DFT results

crystal & symmetry & case & theory & remark & result & experimental value \\
\hline
Cu$_{2}$SnTe$_{3}$ & Imm2, No. 44 & - & r2SCAN meta-GGA & - & crystal density 6.061 g/cc; mean nearest-neighbour (NN) spacing 2.610 Å; lattice constant a 4.362 Å; b-axis lattice constant 12.98 Å; c-axis lattice parameter 6.082 Å; average of the 4 shortest interatomic distances from the Te site 2.659 Å & a = 4.274, b = 12.833 Å (powder XRD, on the paper's own axes); Cu2SnTe3 (phase not stated): density = 6.23 g/cm³ (directly measured, not X-ray) \\
VPd$_{5}$ & Cmmm, No. 65 & - & r2SCAN meta-GGA & - & N(E) within ~0.2 eV of E$_{F}$ 0.976 states/eV per atom; near-E$_{F}$ spin polarization 49.24 %; highest spin moment of any atom 1.647 μ_B & - \\
CoB & P6$_{3}$/mmc, No. 194 & - & DFT-LDA & - & average volume per atom 7.8 Å³ per atom & CoB (Pnma): volume = 7.86 Å³/atom (diffraction) \\
L21 MnFe$_{2}$Si & - & +1.5% [001] uniaxial strain & AM05 & - & N(E) within ~0.2 eV of E$_{F}$ 0.976 states/eV per atom; mean Fermi velocity ⟨v$_{F}$⟩ 1.342 10⁵ m/s; near-E$_{F}$ spin polarization 97.20 %; highest spin moment of any atom 2.445 μ_B; total energy per atom referenced to zero strain 0.429 meV atom⁻¹; uniaxial normal stress (compression negative) 1.298 GPa & - \\
Ti6WMoC4 & R3m & - & DFT-LDA & - & formation energy per atom -0.57 eV atom⁻¹ & - \\
CrRh$_{2}$ & P6$_{3}$/mmc, No. 194 & biaxially strained by -1% in the (11$\bar{2}$0) plane & SevenNet-l3i5 (machine-learned potential) & - & total energy per atom referenced to zero strain 2.348 meV atom⁻¹; average in-plane stress (σ$_{xx}$ + σ$_{yy}$)/2 (tensile > 0) -2.816 GPa & - \\
Ti6Cd2Cu & Fmmm & - & r²SCAN+SOC & - & N(E) within ~0.2 eV of E$_{F}$ 0.733 states/eV per atom & - \\
Zr$_{2}$Si & I4/mcm, No. 140 & - & DFT (PBEsol) & without LO-TO splitting & highest phonon wavenumber at q = 0 (without LO–TO splitting) 341 1/cm & - \\
MgZr3 & P-6m2 & - & DFT (PBEsol) & - & lowest zone-centre optic mode frequency (negative when imaginary) 52.20 1/cm & - \\
ordered Cd$_{0.75}$Hg$_{0.25}$Te & R3m, No. 160 & +1.5% [1$\bar{1}$00] uniaxial strain & DFT (PBEsol) & doubtful: the gap is so narrow that the bands may be crossed or inverted & theoretical E$_{gap}$ 0.08 eV & Cd0.75Hg0.25Te (alloy, F-43m): optical gap = 1.15 eV (film, electrodeposited as x = 0.72, annealed at 300 C with Hg loss, optical absorption) \\
perovskite Ti$_{3}$AlC & - & - & SCAN & - & average volume per atom 14.4 Å³ per atom & - \\
BaZn$_{2}$O$_{3}$ & Immm, No. 71 & - & r2SCAN meta-GGA & - & relative permittivity ε$_{r}$ (electronic contribution, averaged over directions) 4.367; isotropically averaged refractive index n(λ → ∞) 2.090 & - \\